MgB2C2 (Pnnm, no. 58); r2SCAN meta-GGA; E_f: -0.28 eV/atom
wurtzite GaSb (P63mc), started as wurtzite; PET-MAD-S 1.6 (machine-learned potential); E_f: -0.22 eV/atom; vs experiment: GaSb (F-43m): formation enthalpy = -41.9 kJ/mol
Fe3Co4Pt5 (Pmmm); DFT (PBE); E_f: -0.15 eV/atom
BN (P63/mmc), +1.2% biaxial strain in the (0001) plane; rVV10 (remark: doubtful); directional harmonic mean hole mass ⟨1/mh*⟩⁻¹: 1.185 m_0
MgHgSeTe (R3m, no. 160), under uniaxial strain of -4.5% in the [1-100] direction, other dimensions fixed; MACE-MPA-0 (machine-learned potential); lowest zone-centre optic mode frequency (negative when imaginary): 32.31 cm⁻¹
CdSnS2 (R3m, no. 160), under uniaxial strain of +1.5% in the [1-100] direction, other dimensions fixed; DFT-LDA (remark: doubtful); electron effective mass m*: 0.34 m_0
GaY3N4 (Pm, no. 6); DFT (PBEsol); ⟨dNN⟩ (Y site, 4-fold coordination): 2.267 Å
Y3NbO7 (Cmmm, no. 65), P = 20 GPa; PW91 (remark: doubtful); electron effective mass m*: 0.91 m_0
CuInGeS4 (I-4, no. 82), (001) biaxial strain, ε = +2.4%; DFT (PBEsol) (remark: doubtful); directional harmonic mean hole mass ⟨1/mh*⟩⁻¹: 1.212 m_0
LiCu3Al4O8 (C2); DFT (PBEsol); calculated energy gap: 1.23 eV
SnSi4C2Ge3 (Cm); DFT (PBEsol); cell parameter a: 12.11 Å; unit-cell edge length b: 3.655 Å; c-axis lattice parameter: 8.873 Å; theoretical density: 4.564 g/cm³; average nearest-neighbor distance ⟨dNN⟩: 2.065 Å; β (conventional cell): 118.8 °
LuTlSSe (R3m, no. 160); MACE-MPA-0 (machine-learned potential); volume: 27.0 Å³ per atom
SbB3P4 (Amm2, no. 38); HSE06 hybrid DFT; calculated energy gap: 0.00 eV
ordered AlP0.25As0.75 (Pmm2, no. 25); PET-MAD-S 1.6 (machine-learned potential); polycrystalline shear modulus in the Voigt-Reuss-Hill approximation: 41.74 GPa; modulus of elasticity (Hill average): 104.5 GPa; Voigt-Reuss-Hill Poisson ratio ν_VRH: 0.252; estimated Vickers hardness (empirical correlation): 6.303 GPa; speed of sound (longitudinal, polycrystalline): 6.102 km s⁻¹; S-wave velocity of the polycrystalline material: 3.512 km s⁻¹
ordered Al0.75Ga0.25N (Pm-3m, no. 221), +2.25% biaxial strain parallel to (001), zero out-of-plane strain; GW (G₀W₀@PBEsol); calculated energy gap: 2.87 eV; vs experiment: Al0.75Ga0.25N (alloy, wurtzite, P63mc): band gap = 5.25 eV (film, 300 K, deep-UV photoluminescence)
CdHgCu2S4 (P3m1, no. 156); DFT (PBEsol); E_f: -0.25 eV/atom
LuWAs3 (R-3c); DFT-LDA (remark: doubtful: it includes the strain energy of another functional's geometry); E_f: -0.18 eV/atom
Mg2TiGeO6 (R3, no. 146), (0001) biaxial strain, ε = +1.6%; DFT (PBE); lattice strain perpendicular to the (0001) planes: -0.957 %
CoNi2TeO6 (R3), +1.5% biaxial strain in the (0001) plane; DFT (PBE); volume: 10.9 Å³ per atom
GeSi4C4Sn (P3m1), +1.6% biaxial strain in the (11-20) plane, other dimensions held; SevenNet-0 (machine-learned potential); ΔE vs. the undeformed cell: 7.233 meV/atom; avg. in-plane stress (+ = tension): 5.219 GPa
bronze-phase titania, +1.5% biaxial strain parallel to (100), zero out-of-plane strain; DFT (PBEsol); average nearest-neighbor distance ⟨dNN⟩: 1.868 Å; minimum distance from Ti to its nearest neighbors: 1.778 Å; longest Ti–neighbour distance in the first coordination sphere: 2.155 Å
BaPd2Bi2 (P4/mmm, no. 123); LAK; density of states within about 0.2 eV of the Fermi energy: 0.430 states/eV per atom
GaSc2AlB2N6 (Cm, no. 8); PET-MAD-S 1.6 (machine-learned potential); volume: 10.3 Å³ per atom
KGdAsP (P212121); PBE+U; cell parameter a: 5.515 Å; unit-cell edge length b: 8.469 Å; c-axis lattice parameter: 9.930 Å